Simulation summary

With DFT (PBEsol), we obtain for TiMnPdCd (Pmmm) (+1.5% biaxial strain in the (010) plane) (remark: doubtful) a lattice constant a of 3.609 angstrom, a b lattice parameter of 3.954 angstrom, a c lattice constant of 4.299 angstrom, a ρ of 8.703 g/cc, a mean nearest-neighbour distance of 2.677 angstrom and a shortest center-to-vertex distance in the Ti coordination polyhedron of 2.677 angstrom.
With DFT (PBEsol), we obtain for BaTiO3 (Pm-3m) (under 12 GPa) a Poisson's ratio (Hill) of 0.252, a vL (polycrystal) of 7.965 km/s, a S-wave velocity of the polycrystalline material of 4.589 km/s and an elastic-constant Debye temperature TD of 666.0 K. Measurements on BaTiO3 (P4mm) at ambient pressure find a longitudinal speed of sound of 5.65 km/s (density 5.5 g/cm3) and a transverse speed of sound of 3.03 km/s (293 K, sample density 5.5 g/cm3). Measurements on BaTiO3 (tetragonal, P4mm) at ambient pressure find a Poisson's ratio of 0.332 (polycrystal, 293 K).
Calculations on KSrCO3F (P-6m2) with PET-OMAD-S (machine-learned potential) yield an atomic volume of 15.9 Å^3/atom. In experiments on it, the volume is 16.07 Å³/atom (293 K, diffraction).
With DFT (PBEsol), we obtain for Sc2Pt8As (P4/mmm) a calculated band gap of 0.00 eV.
Calculations on SnP2O6F2 (P-3) with SevenNet-0+D3(BJ) (machine-learned potential) yield a lowest Γ-point phonon frequency excluding acoustic modes (imaginary reported as negative) of 104.3 cm-1.
With r2SCAN+rVV10, we obtain for Pt2NbS6 (C2/m) a D(E) averaged from about 0.2 eV below to about 0.2 eV above EF of 0.564 states/eV per atom.
Calculations on TaWV2S8 (Pmm2) (spins ferromagnetic) with HSE06+D3(BJ) yield a magnetic moment per atom of 0.24 μ_B/atom.
Calculations on C2N4O4S3 (C2/c) (-2% biaxial strain in the (001) plane) with DFT-LDA yield a CBM effective mass of 3.04 m₀.
With r2SCAN meta-GGA, we obtain for Ru4IrRhSi2 (P-4m2) a D(E) averaged from about 0.2 eV below to about 0.2 eV above EF of 0.958 states/eV per atom.
Calculations on AgInTeSe (P1) (P1 order with 58% unlike pairs) with HSE06 hybrid DFT yield an atomic volume of 31.1 Å^3/atom.
Calculations on Ba3ZnP2O (P4/mmm) (at 3 GPa) with r2SCAN meta-GGA yield a calculated smallest valence-to-conduction band gap at the same k-point of 0.701 eV.
With PET-MAD-S 1.6+D3(BJ) (machine-learned potential), we obtain for NaTaI6 (C2/m) an atomic volume of 37.7 Å^3/atom.